Calculated properties

ordered W0.5Mo0.5S0.5Te1.5 (P3m1) was studied in GW (G0W0@PBE) (remark: doubtful: the step to a band edge, which was taken from another method's bands, may not hold here), where its theoretical E_g equals 0.60 eV.
Within GGA-PBE, GeTeO4 (Cmmm) (at 10 GPa) is found to have a volume of 11.9 Å^3/atom.
Within GGA-PBEsol, CuIn2SnO6 (P-6m2) (remark: doubtful) is found to have a spin polarization near the Fermi level of 58.67 %.
Within r²SCAN, S5SeZn6 (P3m1) is found to have a crystallographic density D_x of 4.349 g/cc, a mean NN distance of 2.343 Å, a lattice parameter a of 3.838 Å, a unit-cell parameter c of 18.90 Å and an average Zn-site bond length (4 nearest neighbors) of 2.355 Å.
Al4Mn (Im-3m) was studied in LDA, where its maximum local spin moment equals 0.585 μ_B.
Within PET-OMAD-S (machine-learned potential), ordered W0.5Mo0.5S3 (P4mm) is found to have a min. optical phonon freq. at Γ (imag. as negative) of -92.09 cm^-1.
Within HSE06@PBE, MgS (P6_3mc) is found to have a theoretical lowest direct bandgap of 4.488 eV.
InS (Pnnm) was studied in r²SCAN, where its unit-cell edge length b equals 10.65 Å, its unit-cell parameter c equals 3.962 Å, its crystallographic density D_x equals 4.904 g/cc, its mean NN distance equals 2.525 Å and its smallest separation between any indium atom and another atom equals 2.525 Å. Experiment gives InS (Pnnm) a = 4.451, b = 10.65, c = 3.946 Å (orthorhombic, single crystal, 275 K, single-crystal X-ray diffraction, on the paper's own axes) and a density of 5.2 g/cm³ (orthorhombic, 298 K).
An atomically thin sheet of ordered InSe0.5S0.5 was studied in PBE0@PBE, where its theoretical E_g equals 2.85 eV.
24R-CSi (+3% (0001) biaxial strain, out-of-plane dimension fixed) was studied in optB88-vdW, where its conduction-band effective mass equals 0.43 m_e. In the lab, unstrained CSi (phase not stated) shows an electron mass of 0.6 m_e (mean value).
CaHfS3 (P3m1) was studied in HSE, where its theoretical E_g equals 2.01 eV.
Within GGA-PBEsol, AlCr2NbSe6 (R3) (+1.5% biaxial strain parallel to (0001)) is found to have a total magnetic moment per atom of 0.40 μ_B/atom.
I3P (P6_3) was studied in LDA, where its min. optical phonon freq. at Γ (imag. as negative) equals 36.01 cm^-1.
O2Si (I-4m2) (+1.5% (100) biaxial strain, out-of-plane dimension fixed) was studied in GGA-PBEsol (remark: doubtful), where its harmonic average of the effective mass of holes over crystal directions equals 2.721 m_e and its strain energy equals 4.137 meV/atom.
Hg6SSe2Te3 (P3m1) (shear strain of +1.8% between the [0001] and [1-100] directions) was studied in PET-OMat-S (machine-learned potential), where its strain energy equals 0.382 meV/atom and its shear stress component equals 0.209 GPa.
Within GGA-PBE, ordered Al0.5Ga0.5P0.75As0.25 (Pm) (uniaxial strain ε = -1.6% along [100]) is found to have a harmonic average of the effective mass of holes over crystal directions of 0.304 m_e, a strain energy of 2.670 meV/atom and an applied uniaxial stress (σ > 0 for tension) of -2.462 GPa.
ZnO (F-43m) was studied in GW (G0W0@PBE), where its theoretical lowest direct bandgap equals 1.745 eV. When it is measured, the band gap is 3.27 eV (zinc blende).
TiCrC2 (R-3m) (-1.2% uniaxial strain along [0001]) was studied in GGA-PBE, where its density of states within about 0.2 eV of the Fermi energy equals 0.547 states/eV per atom, its Fermi-surface average of v_F equals 2.664 10⁵ m/s, its strain energy equals 1.994 meV/atom and its applied uniaxial stress (σ > 0 for tension) equals -5.597 GPa.
heazlewoodite (Ni3S2) (uniaxial strain ε = -1.6% along [11-20]) was studied in GGA-PBEsol, where its unit-cell parameter c equals 7.023 Å, its crystallographic density D_x equals 6.241 g/cc, its mean NN distance equals 2.203 Å, its distance from nickel to the closest atom in its first coordination shell equals 2.201 Å, its maximum first-shell bond length around nickel equals 2.505 Å and its mean ε_trans equals 0.557 %. Measurements on unstrained Ni3S2 (heazelwoodite, rhombohedral, R32) find a = 5.746, c = 7.134 Å. Measurements on unstrained Ni3S2 (hexagonal, R32) find a density of 5.87 g/cm³ (298 K).
C2HfNTi2 (P-3m1) was studied in GGA-PBEsol, where its volume equals 10.5 Å^3/atom.
Ba3BiN (P6_3/mmc) was studied in MACE-MPA-0 (machine-learned potential), where its min. optical phonon freq. at Γ (imag. as negative) equals 18.45 cm^-1.
GaN3ScY (Cm) was studied in PET-OMAD-S (machine-learned potential) (remark: without LO-TO splitting), where its highest phonon wavenumber at q = 0 (without LO–TO splitting) equals 656 cm^-1.
cotunnite HfO2 (Pnma) (at 3 GPa) was studied in GGA-PBE, where its harmonic average of the effective mass of holes over crystal directions equals 1.040 m_e.
Within GGA-PBE, PbSiO3 (Pm-3m) (+0.8% biaxial strain in the (111) plane) is found to have a volume of 10.7 Å^3/atom. In experiments on unstrained PbSiO3 (P2/c), the volume is 14.93 Å³/atom (diffraction).